Computed values

[vdW-DF3-opt1] tetragonal Cl₅NbRb₂Se (I4mm, #107): cell volume per atom = 27 Å³ per atom
[DFT-PBEsol] monoclinic AsCuN₂ (C2, #5): cell volume per atom = 11 Å³ per atom
[DFT-PBEsol] tetragonal IrLi₄O₄ (I4/m, #87) (remark: not the ground state): cell volume per atom = 10 Å³ per atom
[PET-OMat-S (machine-learned potential)] orthorhombic Cu₅Mo₂Rh (Amm2, #38): cell volume per atom = 13 Å³ per atom
[DFT (LDA)] tetragonal Al₂Ba₂InS₈V (P-42m, #111): cell volume per atom = 25 Å³ per atom
[PET-MAD-S 1.6 (machine-learned potential)] rhombohedral AsBiTi₂ (R-3m, #166): cell volume per atom = 20 Å³ per atom
[SevenNet-l3i5+D3(BJ) (machine-learned potential)] C12H8O4S4 (C2221): cell volume per atom = 11 Å³ per atom; vs experimental value: volume = 11.22 Å³/atom (293 K, diffraction)
[DFT-PBEsol] rhombohedral AgInPd₂Sc₄ (R-3m, #166), (11-20)-plane biaxial strain: +0.5%: cell volume per atom = 19 Å³ per atom